Computed values

| formula | space group | system | functional | remark | result | experiment |
|---|---|---|---|---|---|---|
| Mo4S7Se | P3m1, trigonal | - | GFN1-xTB (tight binding) | doubtful: it relaxed to a cell whose proportions differ from the given one's by over 8% | compression modulus 52 GPa | - |
| Mo5N6Ti | C2/m, monoclinic | - | DFT-PBEsol | - | near-Fermi-level density of states (DOS, window half-width ≈ 0.4 eV) 0.399 states/eV per atom | - |
| CsCl-type GaIr | - | in the unit cell of IrAl | DFT-r2SCAN | - | avg. NN distance rNN 2.593 Å; average of the 8 shortest interatomic distances from the Ga site 2.593 Å | - |
| defect chalcopyrite Al2HgS4 | - | in the unit cell of HgGa2S4 | DFT-r2SCAN | - | avg. NN distance rNN 2.304 Å; average of the 4 shortest interatomic distances from the Al site 2.260 Å | - |
| Cd3SeTe2 | P-3m1, trigonal | P = 1.5 GPa | DFT-PBEsol | - | atomic volume 25 A^3/atom | - |
| AlCCrTi | P-6m2, hexagonal | P3m1 site ordering, fraction of unlike pairs = 0% | MACE-MPA-0 (machine-learned potential) | - | E_form -0.5 eV per atom | - |
| MoSi3TiW | Amm2, orthorhombic | - | MACE-MPA-0 (machine-learned potential) | - | isotropic shear modulus μ (Hill approximation) 110.5 GPa; VRH Young's modulus 283.8 GPa; νH 0.284; longitudinal sound speed in the polycrystalline material 6.759 km/s; vt (polycrystal) 3.711 km/s; Debye temperature from elastic constants 508.5 K | - |
| GdCo2Ge | Pnma | - | PBE+U | - | unit-cell parameter a 7.258 Å; unit-cell parameter b 6.421 Å; c 5.571 Å | - |
| fresnoite-type O8Tl2V3 | - | - | PBE+U | - | unit-cell parameter a 9.062 Å; c 5.698 Å | - |
| GaInN2 | P3m1, trigonal | - | GW (G₀W₀@PBE) | - | calculated electronic band gap 1.0 eV | In0.5Ga0.5N (alloy, wurtzite, P63mc): band gap = 1.75 eV (film, 295 K, optical absorption) |
| CO8Si2Sn | C2, monoclinic | - | HSE06@PBE | - | calculated electronic band gap 4.8 eV | - |
| Mg5S2Se3 | I-4m2 | - | PET-OMat-S (machine-learned potential) | - | elastic constant C44 23.58 GPa; νH 0.348; longitudinal sound speed in the polycrystalline material 5.069 km/s; vt (polycrystal) 2.449 km/s; Debye temperature from elastic constants 278.9 K | - |
| HfNi2Si3Ti2 | Pm, monoclinic | (001) in-plane biaxial strain of +1% | DFT-PBEsol | - | unit-cell parameter a 4.656 Å; unit-cell parameter b 3.715 Å; c 6.606 Å; mass density 6.962 g/cm^3; avg. NN distance rNN 2.372 Å; minimum distance from Si to its nearest neighbors 2.266 Å | - |
| InAl2As2Bi | P3m1 | - | PET-OMAD-S (machine-learned potential) | - | atomic volume 27 A^3/atom | - |
| OSr | P4/nmm, tetragonal | - | PBE+D3(BJ) | - | electron effective mass m* 0.38 m₀ | OSr (Fm-3m): electron mass = 0.77 m_e (polaron, Hall mobility) |
| GeSi9 | R3m | - | DFT-r2SCAN | - | hole effective mass mh* harmonically averaged over directions 0.210 m₀ | - |